Simulation summary

crystal & symmetry & method & atomic volume [Å^3/atom] & expt. \\
\hline
NiZr2N2 & I4/mmm, No. 139 & PBEsol & 11.8 & - \\
Sc2GeO5 & C2/c, No. 15 & HSE06 & 12.5 & - \\
CsPt4O8 & C2/m, No. 12 & HSE06 & 18.8 & - \\
SmFe2Ge2 & I4/mmm, No. 139 & r2SCAN & 17.2 & - \\
HfZrN2 & R-3m, No. 166 & r2SCAN & 11.8 & - \\
MgCd2Te3 & Cmc21 & r2SCAN & 34.8 & - \\
LiNbO3-type ZnTiO3 & - & r2SCAN+rVV10 & 10.2 & - \\
RhAuBi4 & C2/m & r2SCAN+rVV10 & 25.9 & - \\
Ca2NbO4 & Pbam & HSE06 & 12.8 & - \\
Zr4InGe7 & Pmm2, No. 25 & r2SCAN & 18.7 & - \\
Ba2IrO4 & I4/mmm, No. 139 & r2SCAN & 15.4 & - \\
CaCu2O4 & I41/a & HSE06 & 10.9 & - \\
PtVO4 & I41md, No. 109 & r2SCAN+U & 10.4 & - \\
TlPbBr3 & Cmcm, No. 63 & HSEsol & 33.8 & - \\
MnBe2 & P63/mmc, No. 194 & r2SCAN & 9.3 & - \\
Ba2MnO4 & I4/mmm & r2SCAN & 14.6 & - \\
Hf4ZnN2 & P63/mmc, No. 194 & r2SCAN & 15.5 & - \\
chernovite-(Y) (YAsO4) & - & r2SCAN+rVV10 & 13.0 & volume = 12.40 Å³/atom (diffraction) \\
Fe3Zn5 & Cmmm, No. 65 & r2SCAN & 12.8 & - \\
AgSeO4 & C2/c, No. 15 & r2SCAN & 15.5 & - \\
Li2Se2 & P63/mmc, No. 194 & r2SCAN & 19.6 & - \\
Ga3AlSb4 & P-43m, No. 215 & r2SCAN+rVV10 & 28.6 & - \\
La10Sn4O3 & I4/mmm, No. 139 & r2SCAN & 27.5 & - \\
Sc2InC & P63/mmc, No. 194 & r2SCAN & 18.6 & - \\
BeSnAsP & Cc & HSE06 & 20.9 & - \\
TiRh2 & Cmmm, No. 65 & r2SCAN & 14.2 & - \\
TaNi3Pt4 & I4/mmm & r2SCAN & 13.8 & - \\
MgZr6O12 & R-3, No. 148 & r2SCAN+rVV10 & 11.7 & - \\
KMgP & P4/nmm, No. 129 & HSE06 & 24.9 & - \\
T′-Sm2CuO4 & I4/mmm, No. 139 & r2SCAN & 13.1 & - \\
HfCrAl & Amm2, No. 38 & r2SCAN & 16.9 & - \\
Sb2TeBr & R-3m, No. 166 & r2SCAN+rVV10 & 33.2 & - \\